| Crystal | Symmetry | Case | Functional | Remark | Result | experiment |
|---|---|---|---|---|---|---|
| Sn4C2TeSe | No. 187 | at p = 9 GPa | PBEsol | doubtful | density of states within about 0.2 eV of the Fermi level 0.406 states/eV per atom | - |
| Ta2O5 | P-1 | on the lattice of V2O5 | rVV10 | - | electron effective mass 1.43 electron masses | - |
| H3Se2 | P1 | at 2 GPa | LDA | - | calculated band gap 1.19 eV | - |
| KHCl2 | No. 166 | at the lattice parameters of KHBr2 | PBEsol | - | shear modulus (Hill average) 2.83 GPa; Young's modulus (Hill average) 6.84 GPa; elastic constant C11 6.80 GPa; elastic constant C12 1.73 GPa; elastic constant C13 1.35 GPa | - |
| COSe | R3m | on the lattice of COS | QSGW | - | calculated smallest direct gap 7.972 eV | - |
| ordered Zn0.5Hg0.5Te | No. 11 | - | rev-vdW-DF2 | - | volume 31.4 Å³ per atom | - |
| Sn4SSeTe2 | Cmmm | at 4 GPa | r2SCAN | - | lattice constant a 8.535 Å; lattice constant b 12.04 Å; lattice constant c 4.252 Å; density 6.390 g/cm³; mean distance to the nearest neighbour 2.982 Å; longest distance from Sn to its first shell of neighbours 3.078 Å | - |
| tetragonal perovskite NbKO3 | - | - | WC | - | formation energy -2.62 eV per atom | NbKO3 (orthorhombic perovskite, Amm2): formation enthalpy = -1336 kJ/mol (powder, 298 K, oxide melt solution calorimetry with thermochemical cycle) |
| ZnCdCs2F6 | No. 225 | - | PBEsol | - | density 5.734 g/cm³; mean distance to the nearest neighbour 2.284 Å; lattice constant a 8.644 Å; mean distance from the Cs site to its 12 nearest neighbours 3.058 Å | - |
| SnCdPb6Te8 | No. 10 | - | SevenNet-0 (machine-learned potential) | - | formation energy -0.41 eV per atom | - |
| NaCl | No. 160 | - | HSE06 | - | calculated band gap 6.21 eV | NaCl (Fm-3m): band gap = 9.0 eV (approximate value) |
| HgZn2Se2Te | No. 8 | - | r2SCAN | - | volume 26.7 Å³ per atom | - |
| MgCa3 | No. 63 | - | r2SCAN | - | density of states within about 0.2 eV of the Fermi level 1.065 states/eV per atom | - |
| Bi10Te3 | No. 166 | - | SG4 | - | density of states within about 0.4 eV of the Fermi level 0.185 states/eV per atom | - |
| WCu | Pmma | - | PBEsol | - | calculated band gap 0.00 eV | - |
| Cd2Pb2SSe3 | No. 8 | at p = 1.5 GPa | HSE06 | - | calculated smallest direct gap 1.379 eV | - |